Calculated properties

Compound & Symmetry & System & Method & Remark & Result & measured \\
\hline
LaRhNiSnAs & P4/nmm & (100) face, 6.4 Å film & HSEsol & doubtful: the cell's symmetry or starting geometry may have kept it from a lower structure & E_vac − E_F 3.98 eV & - \\
Ti4FeNi & P4/mmm & (101) face, 11.3 Å film & hybrid DFT (HSE06) & - & calculated band gap 0.00 eV & - \\
V2RhGa & I4/mmm & - & HSEsol & - & density of electronic states g(E) within roughly 0.2 eV on either side of the Fermi level 0.336 states/eV per atom & - \\
NbMo3Se6Te2 & P1 & bromine-on-tellurium substitution (Br(Te)) (next to 1 Mo and 2 Nb), 1 in 4 & r2SCAN+D3(BJ) & - & lattice parameter a 3.371 Å; cell parameter along the b axis 5.841 Å; lattice parameter c 13.77 Å; avg. dopant–NN distance (3 neighbors) 2.639 Å; relative change in mean atomic volume -1.029 % & - \\
Ag2SnTe3 & Fdd2 & chlorine-on-tellurium substitution (Cl(Te)) (site 1 of 3), 1 in 12 & DFT (PBEsol) & - & substitution energy -0.46 eV & - \\
Ba2ScTaO6 & P4/mmm & - & hybrid DFT (HSE06) & - & calculated band gap 2.52 eV & Ba2ScTaO6 (Fm-3m): band gap = 4.66 eV (powder, diffuse reflectance) \\
In4AlAs3Sb2 & Cm & - & DFT (r2SCAN) & - & lattice parameter a 22.85 Å; cell parameter along the b axis 4.378 Å; lattice parameter c 6.176 Å; ρ 5.327 g/cm3; average nearest-neighbor distance 2.617 Å; β (conventional cell) 105.6 ° & - \\
MoVSeTe3 & C2/m & isolated sheet, 2 layers & r2SCAN+rVV10 & - & E_vac − E_F 5.03 eV & - \\
Y4ZnSe3 & I4/mmm & - & SCAN+rVV10 & - & density of electronic states g(E) within roughly 0.4 eV on either side of the Fermi level 0.450 states/eV per atom & - \\
perovskite RbUO3 & - & sodium-on-rubidium substitution (Na(Rb)), 1 in 8 & LDA+U & - & cell spin magnetic moment 8 Bohr magnetons; maximum atom-resolved spin moment 0.852 Bohr magnetons & - \\
Mn2HfWO8 & Cmmm & (010) surface, 3.5 Å film & PET-OMat-S (machine-learned potential) & not the ground state & surface energy γ 0.42 J/m² & - \\
Ta2WB2 & P4/mbm & (100) face, 12.1 Å film & vdW-DF3-opt1 & doubtful: it includes the strain energy of another functional's geometry & surface energy γ 4.04 J/m² & - \\
Rb2K2OBr2 & I4/mmm & - & SCAN0 & - & calculated width of the largest electronic gap close to E_F 3.000 eV; calculated HOMO-LUMO energy gap ΔE_HL 3.000 eV & - \\
dinickel boride & Pnma & neutral interstitial oxygen atom (O(i)), 24-atom cell & AM05 & - & density of electronic states g(E) within roughly 0.4 eV on either side of the Fermi level 0.491 states/eV per atom & - \\
Ca5Ge3O & Fmmm & gallium-on-germanium substitution (Ga(Ge)) (site 3 of 3), 1 in 12 & DFT (PBEsol) & - & density of electronic states g(E) within roughly 0.4 eV on either side of the Fermi level 0.532 states/eV per atom & - \\
Mg2SeTe & R-3m & - & DFT (PBEsol) & without LO-TO splitting & highest phonon wavenumber at q = 0 (without LO–TO splitting) 303 cm⁻¹ & - \\
YRh2Zn4 & P42/mnm & (100) surface, 3.7 Å film & BEEF-vdW & doubtful & E_vac − E_F 4.19 eV & - \\
diindium pentatelluride & C2/m & isolated sheet, 1 layer & r2SCAN+D3(BJ) & - & conduction band minimum below the vacuum level 3.84 eV & - \\
Cu4MnNiGe2S8 & Amm2 & - & WC & - & density of electronic states g(E) within roughly 0.4 eV on either side of the Fermi level 0.402 states/eV per atom; spin polarisation near the Fermi level 0.55 %; maximum atom-resolved spin moment 4.255 Bohr magnetons & - \\
VMo4Ir5 & P4/mmm & (110) surface, 3.9 Å film & PET-OMAD-S (machine-learned potential) & - & surface energy γ 3.05 J/m² & - \\
Sc3GaN4 & Pmmm & silicon-on-nitrogen substitution (Si(N)) (site 4 of 5), 12.5% Si & mTASK & doubtful & cell spin magnetic moment 0.111 Bohr magnetons; maximum atom-resolved spin moment 0.030 Bohr magnetons & - \\
beta-lead(IV) oxide & P4_2/mnm & (001) face, 8.5 Å film & DFT (r2SCAN) & - & conduction band minimum below the vacuum level 6.59 eV & - \\
LiLaTe2 & R-3m & - & MACE-MPA-0 (machine-learned potential) & - & V/N 31.9 Å³/atom & - \\
ScHfGa6 & P4/mmm & neutral scandium antisite on the gallium site (Sc(Ga)) (next to 8 Ga and 4 Hf), 32-atom cell & r2SCAN+SOC & - & density of electronic states g(E) within roughly 0.4 eV on either side of the Fermi level 0.356 states/eV per atom & - \\